First-principles data

Q: What does SG4 give for HgNa2Te2 (space group P2_1/m, #11)?
A: The atomic volume is 27.4 Å^3/atom.

Task: estimate the r2SCAN result for Au2Ag2Al (space group I4/mmm) (on the lattice of Pd2Ag2Al).
Answer: phonon-limited basal-plane resistivity at 300 K 3.782 micro-ohm cm, e-ph resistivity at 300 K (I ∥ c) 4.797 micro-ohm cm, electron-phonon coupling constant λ 0.232 and conduction-electron mean free path at 300 K 25.74 nm

Q: What does r2SCAN+rVV10 give for epsilon-InSe?
A: The computed E_g (direct) is 0.786 eV.
As measured, InSe (P-6m2) has a band gap of 1.31 eV (4 K, near-band-edge photoluminescence peak).

Q: What does PBEsol give for ordered CsAuTe0.5Se2.5 (space group C2, #5) (remark: doubtful)?
A: The mean electronic dielectric constant ε_∞ is 9.208 and the polarization-averaged long-wavelength refractive index is 3.034.

Q: What does HISS give for Ga2Zn2ScSr (space group P-3m1, #164) (on the lattice of SrYZn2Ga2)?
A: The density of states within about 0.2 eV of the Fermi energy is 0.327 states/eV per atom.

Q: What does LAK give for InCuPtTi (space group F-43m, #216) (on the lattice of TiNiCuIn)?
A: The density of states within about 0.2 eV of the Fermi energy is 0.331 states/eV per atom and the average v_F is 2.916 10⁵ m/s.

Q: What does PBEsol give for RbAsTe2 (space group R3m, #160)?
A: The computed energy band gap is 0.70 eV.

Task: estimate the r2SCAN result for Co2CsP2 (space group I4/mmm, #139) (-1.6% uniaxial strain along [001]).
Answer: avg. transverse strain ε_T 0.271 %

Task: estimate the r2SCAN result for Pd5In (space group R32).
Answer: heat of formation -0.33 eV/atom

Q: What does r2SCAN-L give for CaAgCuSi2 (space group I-4m2) (at 4.5 GPa)?
A: The density of states within about 0.2 eV of the Fermi energy is 0.274 states/eV per atom.

Task: estimate the HISS+SOC result for In2CdCo6Sc3 (space group C2/m, #12).
Answer: density of states within about 0.4 eV of the Fermi energy 0.303 states/eV per atom

Task: estimate the r2SCAN result for Ca2RbCl5 (space group Immm, #71) (+3.6% shear strain between [010] and [100]).
Answer: lowest optical phonon frequency at Γ (imaginary shown as negative) 40.99 1/cm